Computed values

## trigonal InAl3Sb2P2 (P3m1, trigonal), [1-100] axis strained by +1.5%, remaining dimensions unchanged
HSE06 hybrid DFT results
mean distance to the nearest neighbour: 2.483 Å
shortest distance from Al to its first shell of neighbours: 2.378 Å
longest distance from Al to its first shell of neighbours: 2.674 Å

## rhombohedral Ti2GeO (R3m, rhombohedral)
HSE06 hybrid DFT results
remark: without LO-TO splitting
highest zone-center phonon: 491 cm-1

## monoclinic Mo2OF8 (C2/m, monoclinic)
r2SCAN+rVV10 results
remark: doubtful: two programs disagree under rVV10
largest spin moment on one atom: 0.600 μB

## cubic Cu3AsS4 (P-43m, cubic)
SOGGA results
lowest optical phonon at the zone centre (negative if imaginary): 81.22 cm⁻¹

## HfRh2Zn (Pmmm)
HSE06 hybrid DFT results
volume: 15.3 Å³/atom

## Cu2SiS3 (Imm2), -2.25% biaxial strain in the (010) plane
DD-PBE0 results
theoretical smallest direct gap: 1.318 eV
measured: unstrained Cu2SiS3 (Cc): band gap = 2.56 eV (powder)

## InGa3P3Sb (R3m), on the lattice of InAl3P3Sb
r2SCAN meta-GGA results
mean distance to the nearest neighbour: 2.430 Å
mean distance from the Ga site to its 4 nearest neighbours: 2.483 Å

## BaSrSi4 (Immm)
r2SCAN meta-GGA results
density of states within about 0.2 eV of the Fermi level: 0.477 states/eV per atom
Drude plasma energy (mean over directions): 4.847 eV
resistivity times mean free path, ρλ (mean over directions): 14.58 10⁻¹⁶ Ω m²

## tetragonal intermetallic Pd2Ag2Zn (I4/mmm, tetragonal)
vdW-DF3-opt1 results
volume: 15.2 Å³/atom

## ZnSnBi2 (I-42d), +0.75% uniaxial strain along [001]
r2SCAN+SOC results
density of states within about 0.2 eV of the Fermi level: 0.115 states/eV per atom
energy relative to the unstrained cell: 0.204 meV/atom
uniaxial stress, positive in tension: 0.245 GPa

## tetragonal AuIn2AsTe2 (I-4m2, tetragonal)
BEEF-vdW results
shear modulus (Hill average): 14.47 GPa
Young's modulus (Hill average): 38.70 GPa
elastic constant C11: 60.92 GPa
elastic constant C12: 24.48 GPa
elastic constant C13: 33.39 GPa
elastic constant C33: 52.55 GPa

## hexagonal BiSF (P6_3mc, hexagonal)
RPA@r2SCAN results
formation energy: -1.30 eV/atom